Q: What does HSE06+D3 give for MgAgAs-type ErPdSb (remark: 4f levels left out)?
A: The calculated bandgap is 0.4 eV.
In experiments on ErPdSb (F-43m), the band gap is 0.28 eV (polycrystal, Arrhenius slope of high-temperature resistivity).

Task: estimate the revPBE+D3 result for scheelite-type sodium periodate.
Answer: lattice parameter a 5.367 Å and lattice constant c 12.055 Å
Measurements on it find a = 5.32, c = 11.93 Å (scheelite type).

Task: estimate the optB88-vdW result for defect chalcopyrite cadmium thiogallate.
Answer: formation energy from the elements -0.7 eV/atom

Q: What does rVV10 give for sperrylite (platinum diarsenide)?
A: The effective isotropic shear modulus μ is 75.8 GPa, the isotropic Young's modulus is 189 GPa, the orientation-averaged Poisson's ratio is 0.244, the single-crystal elastic constant C11 is 263 GPa, the single-crystal elastic constant C12 is 52.8 GPa and the single-crystal elastic constant C13 is 52.8 GPa.

Task: estimate the SCAN result for Li2In2GeSe6 (Cc).
Answer: formation energy from the elements -0.8 eV/atom

Task: estimate the HSE06 with spin-orbit coupling result for CsGeB3O7 (Pna21) (on the r2SCAN structure).
Answer: calculated bandgap 6.7 eV
Experiment gives it a band gap of 5.76 eV.

Task: estimate the B3LYP result for rock-salt potassium fluoride.
Answer: static εr 6
Measurements on it find a static permittivity of 5.5 (NaCl type, infrared reflectivity oscillator fit).

Task: estimate the DFT-r2SCAN result for marcasite-type OsAs2.
Answer: E_coh 4.87 eV/atom

Q: What does vdW-DF-cx give for cubic barium zirconate?
A: The lattice parameter a is 4.189 Å.
Experimentally, BaZrO3 (Pm-3m) has a = 4.19 Å.

Q: What does DFT-PBE give for rhombohedral boron subphosphide (B6P) (R-3m, No. 166)?
A: The lattice parameter a is 5.992 Å and the lattice constant c is 11.853 Å.
Experimentally, it has a = 5.984, c = 11.85 Å (rhombohedral, hexagonal axes).

Q: What does vdW-DF-cx give for ReSi (P213)?
A: The formation energy from the elements is -0.3 eV/atom.
Experiment gives it a formation enthalpy of -52.9 kJ/mol (298 K).

Task: estimate the HSE06+D3 result for orthorhombic potassium perchlorate (KClO4) (Pnma, No. 62).
Answer: calculated smallest valence-to-conduction band separation at the same k-point 8.25 eV
Experiment gives KClO4 (Pnma) a band gap of 6.0 eV (approximate value).